First-principles data

We ran r2SCAN meta-GGA on BaHo$_{2}$ZnO$_{5}$ (Pnma) and found that its static dielectric constant κ is 18.6. In experiments on it, the static permittivity is 17.2 (ceramic, at 9.8 GHz).

When InAl$_{3}$As$_{4}$ (P-43m) is calculated with r2SCAN meta-GGA, the static dielectric constant κ is 11.2.

We ran r2SCAN meta-GGA on AgCuSc$_{2}$O$_{4}$ (P-6m2) and found that its static dielectric constant κ is 12.3.

We ran r2SCAN meta-GGA on fergusonite SmNbO$_{4}$ and found that its static dielectric constant κ is 20.0. In experiments on SmNbO4 (C2/c), the static permittivity is 18.8 (ceramic, microwave frequency (GHz)).

When KHoS$_{2}$ (R-3m) is calculated with r²SCAN and r²SCAN+rVV10, the static dielectric constant κ is 10.9.

When PbTiO3 (P2/c) is calculated with r2SCAN meta-GGA, the static dielectric constant κ is 15.7. Experiment gives PbTiO3 (tetragonal perovskite, P4mm) a static permittivity of 200 (298 K).

We ran r²SCAN+U and HSE06 on SrCoRuO$_{6}$ (P312) and found that its static dielectric constant κ is 14.0.

We ran r²SCAN and r²SCAN+rVV10 on TlCl (Cmcm) and found that its static dielectric constant κ is 19.5. As measured, TlCl (Pm-3m) has a static permittivity of 32.7 (293 K).

We ran r2SCAN meta-GGA on alpha-Zr$_{2}$N$_{2}$S and found that its static dielectric constant κ is 24.0.

When Sr$_{2}$Ta$_{2}$O$_{7}$ (C2/m) is calculated with r2SCAN meta-GGA, the static dielectric constant κ is 9.7.

When Bi$_{2}$O$_{3}$ (P2$_{1}$/c) is calculated with r2SCAN meta-GGA, the static dielectric constant κ is 46.8. As measured, Bi2O3 (α, P21/c) has a static permittivity of 22.5.

We ran r²SCAN and r²SCAN+rVV10 on Zr$_{3}$TiS$_{8}$ (R-3m) and found that its static dielectric constant κ is 58.3.

We ran r2SCAN meta-GGA on wurtzite-derived Mg2SbN3 (Cmc21) and found that its static dielectric constant κ is 8.9.

When CsZr$_{2}$(AsO$_{4}$)$_{3}$ (R-3c) is calculated with r2SCAN meta-GGA, the static dielectric constant κ is 10.4.

When BaMg$_{2}$(BO$_{3}$)$_{2}$ (P-1) is calculated with r2SCAN meta-GGA, the static dielectric constant κ is 8.7.

When C5H9N2O8Tb (C2221) is calculated with r²SCAN and r²SCAN+rVV10, the static dielectric constant κ is 5.9.

When Ga$_{2}$(SeO$_{4}$)$_{3}$ (R-3) is calculated with r2SCAN meta-GGA, the static dielectric constant κ is 7.4.

We ran r2SCAN meta-GGA on Suzuki-type Li6MgBr8 (Fm-3m) and found that its static dielectric constant κ is 12.1.

When Ca2ZnAs2 (Cmc21) is calculated with r2SCAN meta-GGA, the static dielectric constant κ is 16.5.

We ran r²SCAN and r²SCAN+rVV10 on CdSnAsP (Cc) and found that its static dielectric constant κ is 15.0.

We ran r2SCAN meta-GGA on Li2Ti6O13 (C2/m) and found that its static dielectric constant κ is 29.3.

We ran r2SCAN meta-GGA on Ba$_{3}$ZnON$_{2}$ (P4/mmm) and found that its static dielectric constant κ is 55.0.

When La$_{2}$InRhO$_{6}$ (P2$_{1}$/c) is calculated with r2SCAN meta-GGA, the static dielectric constant κ is 19.8.

We ran r²SCAN and HSE06 on CuGaAlO4 (P4122) and found that its static dielectric constant κ is 10.4.